We ran DFT (PBEsol) on BaSc$_3$Al$_8$ in No. 156 and found that its computed E$_g$ is 0.00 eV.

When Ta$_3$V$_3$Se$_4$ in No. 38 is calculated with HISS, the computed E$_g$ is 0.00 eV.

We ran HISS on Cd$_2$HgZnTe$_4$ in No. 156 (+4.5% [0001]/[11$\bar{2}$0] shear strain) and found that its computed E$_g$ is 1.31 eV.

We ran DFT (PBEsol) on TaNbWMo3 in Pm (on the lattice of TaNbWRu3) and found that its computed E$_g$ is 0.00 eV.

We ran SOGGA on Cu$_2$Zn$_4$GeSi in No. 187 (same cell size and shape as Rh$_2$Zn$_4$GeSi) and found that its computed E$_g$ is 0.00 eV.

When RuRh$_2$Pt in No. 123 is calculated with DFT (PBEsol), the computed E$_g$ is 0.00 eV.

Experimentally, YInO3 (P63cm) at ambient pressure has a band gap of 3.8 eV (powder, diffuse reflectance edge). We ran HSE06 hybrid DFT on orthorhombic yttrium indium oxide (external pressure of 4.5 GPa) and found that its computed E$_g$ is 4.50 eV.

When AgTlGeSe$_4$ in No. 82 (same cell size and shape as AgInGeSe$_4$) is calculated with HSE06 hybrid DFT, the computed E$_g$ is 1.15 eV.

We ran DSH+SOC on NaAuGeSe2 in P2/c and found that its computed E$_g$ is 1.53 eV.

Experiment gives CdF2 (Fm-3m) a band gap of 8.0 eV (approximate value). When fluorite cadmium fluoride is calculated with DD-r2SCANH, the computed E$_g$ is 7.40 eV.

When monoclinic Ba₂OBrI in C2/m, monoclinic is calculated with HSE06 hybrid DFT, the computed E$_g$ is 4.63 eV.

When Na$_2$TlBiI$_3$Br$_3$ in No. 1 is calculated with r2SCAN meta-GGA, the computed E$_g$ is 2.75 eV.

We ran DFT-LDA on Ni2Ag3 in R-3m (on the lattice of Pt2Ag3) and found that its computed E$_g$ is 0.00 eV.

We ran HSE06 hybrid DFT on FrNa$_4$Br$_5$ in No. 71 and found that its computed E$_g$ is 4.81 eV.

When ScPd$_2$Cu in No. 139 is calculated with HISS+SOC, the computed E$_g$ is 0.00 eV.

When Ge$_2$Bi$_2$S$_5$ in No. 164 is calculated with r2SCAN+rVV10, the computed E$_g$ is 0.71 eV.